DFT results

MACE-MPA-0 (machine-learned potential) gives tetragonal In2Y4O (space group #139) (remark: without LO-TO splitting) a maximum zone-center phonon frequency (no LO-TO splitting) of 364 1/cm.
WC gives orthorhombic ordered SrS0.25Se0.75 (space group #65) (remark: doubtful) an average electron effective mass of 0.39 m0.
TM predicts that monoclinic TiSe3 (space group #11) (remark: doubtful: the gap is so narrow that the bands may be crossed or inverted) has a calculated minimum direct band gap of 0.117 eV.
SevenNet-l3i5 (machine-learned potential) predicts that tetragonal BiRh2Mn2Sb (space group #115) has a highest phonon frequency at q = 0 for the cell used in the calculation of 204.7 1/cm and a MnRhSb–MnRhBi mixing energy (F-43m endmembers as reference) of 2.468 meV/atom.
HISS gives ScRuRhGa (space group F-43m) (remark: without LO-TO splitting) a maximum zone-center phonon frequency (no LO-TO splitting) of 267 1/cm.
HISS gives orthorhombic SnAgSb2 (space group #65) a lowest Γ-point phonon frequency excluding acoustic modes (imaginary reported as negative) of -132.3 1/cm.
DFT-PBEsol predicts that Mo2RuNi (space group Pmmm) has a DOS near EF (about ±0.2 eV) of 0.932 states/eV per atom, a mean magnitude of the group velocity on the Fermi surface of 3.574 10⁵ m/s, a shear modulus (VRH average) of 111.2 GPa, an E_Hill of 294.9 GPa, a Drude plasma energy ħω_p averaged over directions of 6.162 eV and a direction-averaged ρλ of 7.137 10⁻¹⁶ Ω m².
DFT (r2SCAN) gives Mg2Pt3As (space group R-3m) a heat of formation of -0.7 eV/atom.
DFT (r2SCAN) predicts that cubic Zn2AuHf (space group #216) has a calculated density of 12.63 g/cm^3, an average distance from each atom to its closest neighbor of 2.785 Å, a cell parameter a of 6.432 Å and a mean distance between the gold site and the 8 closest atoms of 2.785 Å.
mTASK predicts that monoclinic InScRbCsO4 (space group #10) has an orientationally averaged effective hole mass (harmonic average) of 1.210 m0.
TM predicts that cubic IrV (space group #221) has a mean atomic volume of 14 Å³/atom. Measurements on IrV (P4/mmm) find a volume of 14.00 Å³/atom (diffraction).
DFT-PBEsol predicts that VMo2 (space group P-3m1) has a lowest Γ-point phonon frequency excluding acoustic modes (imaginary reported as negative) of 223.0 1/cm, a ρab (phonon-limited, 300 K) of 5.351 micro-ohm cm, a c-axis electron-phonon resistivity at 300 K of 4.190 micro-ohm cm, an electron-phonon coupling constant λ of 0.247 and a mean free path of electrons at 300 K of 15.79 nm.
DFT (r2SCAN) predicts that cubic Sn8PtHg3 (space group #221) (constrained to the Zn3PtSn8 lattice) (remark: doubtful) has a DOS near EF (about ±0.4 eV) of 0.478 states/eV per atom.
optB88-vdW gives monoclinic In2C3N6 (space group #12) (under uniaxial strain of +3% in the [100] direction) a calculated bandgap of 0.9 eV.
MS-PBEl predicts that Au3In (space group Pmm2) has a mean atomic volume of 18 Å³/atom. When Au3In (Pmmn) is measured, the volume is 17.98 Å³/atom (diffraction).
MS0 predicts that tetragonal Ca2NF (space group #141) has a heat of formation of -2.1 eV/atom.
SevenNet-l3i5 (machine-learned potential) gives orthorhombic Al2In2AsBi3 (space group #25) a transverse acoustic velocity vT in polycrystalline form of 1.368 km s⁻¹ and a θD from elastic constants of 141.1 K.
DFT-PBEsol predicts that monoclinic ordered Cd0.25Zn0.5Hg0.25Se0.25Te0.75 (space group #8) (-1% (001) biaxial strain) has a lowest Γ-point phonon frequency excluding acoustic modes (imaginary reported as negative) of 23.80 1/cm.
PET-MAD-S 1.6 (machine-learned potential) gives orthorhombic Ti2Hf2CN3 (space group #47) a mean atomic volume of 11 Å³/atom.
r2SCAN+rVV10 predicts that monoclinic Pt2FeSc (space group #12) has a magnetization M of 0.7 μB/atom.
DFT (r2SCAN) predicts that tetragonal GaFe7 (space group #139) has a magnetization M of 2.2 μB/atom.
hybrid DFT (HSE06) predicts that tetragonal AgB (space group #139) has a lowest Γ-point phonon frequency excluding acoustic modes (imaginary reported as negative) of 99.24 1/cm.
rev-vdW-DF2 predicts that NaCl-type HgO (remark: doubtful: two programs disagree under rev-vdW-DF2) has a total energy with respect to the P3221 structure of 108.0 meV/atom.
DSH predicts that orthorhombic ordered GeS0.5Te0.5 (space group #31) has a calculated minimum direct band gap of 1.119 eV.